Calculated properties

HSE06 run on InZnHf4C2 (P-6m2), Ge atom occupying an In lattice site (Ge_In), sublattice concentration 1/4 finished: substitutional energy = -0.2 eV
rVV10 run on Ti2NbMo5 (I4/mmm), neutral Mo vacancy (next to 2 Mo, 2 Nb and 4 Ti), 32-atom cell finished: DOS within ~0.4 eV of EF = 1.046 states/eV per atom
r²SCAN run on Bi2Zr6As (P31m), Y atom occupying a Zr lattice site (Y_Zr) (11-fold site), sublattice concentration 1/18 finished: substitutional energy = -0.5 eV
r²SCAN run on mullite-type Fe4Bi2O9, F atom occupying an O lattice site (F_O) (site 3 of 4), sublattice concentration 1/18 (remark: not the ground state) finished: net spin magnetisation per cell = 39 Bohr magnetons, largest atomic spin magnetic moment = 3.994 Bohr magnetons
HSE03 run on AlSc2Y (P4mm), In atom occupying an Al lattice site (In_Al), sublattice concentration 1/8 finished: DOS within ~0.4 eV of EF = 1.009 states/eV per atom
PET-OMat-S (machine-learned potential) run on TaCo2Al (Fm-3m), Nb substituting for Al, 1 in 8 finished: substitutional energy = 2.4 eV
HSE06 run on YLaMg (I4mm) finished: DOS within ~0.2 eV of EF = 0.987 states/eV per atom, average Fermi velocity = 2.342 10⁵ m/s
HSE06 run on In2Ti2N(10-11) surface (R-3m), 8.1 Å slab (remark: doubtful: it includes the strain energy of another functional's geometry) finished: E_surf = 1.6 J/m^2
PBEsol run on Y2Sc4AsS5 (P1) finished: longitudinal sound velocity vl (polycrystalline) = 6.337 km s⁻¹, shear sound speed (polycrystalline) = 3.560 km s⁻¹, Debye temperature from elastic constants = 444.3 K
PBEsol run on IrSr2, slab model of the (110) surface, ~8 Å thick, outermost Ir replaced by Rh finished: DOS within ~0.2 eV of EF = 0.877 states/eV per atom
HSE06 run on AgRb2Cl7(0 1 0) surface (C2/m), 13.7 Å slab finished: mean nearest-neighbour distance = 2.504 Å, geometric slab thickness excluding atomic radii = 13.72 Å, smallest interatomic separation = 2.279 Å
vdW-DF2 run on CuSr2LiO4 (P4/mmm), neutral Cu vacancy (V_Cu), pure-element reservoirs, 32-atom supercell finished: formation energy = 3.7 eV
PET-MAD-S 1.6 (machine-learned potential) run on trigonal BaSi2 finished: single-crystal elastic constant C44 = 50.39 GPa, VRH Poisson's ratio = 0.212, longitudinal sound velocity vl (polycrystalline) = 4.776 km s⁻¹, shear sound speed (polycrystalline) = 2.886 km s⁻¹, Debye temperature from elastic constants = 323.3 K; vs lab value: BaSi2 (Pnma): longitudinal speed of sound 4.1 km/s (measured sound velocity), Debye temperature 260 K
HISS run on NiMo2W3(1 1 0) surface (Amm2), 7.8 Å slab finished: DOS within ~0.2 eV of EF = 0.574 states/eV per atom
PBEsol run on CoAl7Ir8 (Fd-3m), far configuration (remark: doubtful) finished: pair association energy (negative favors association) = 0.091 eV
Stillinger-Weber (force field) run on CdHgZn3Se5 (Imm2) finished: lowest zone-center optical phonon frequency (negative if imaginary) = 42.31 1/cm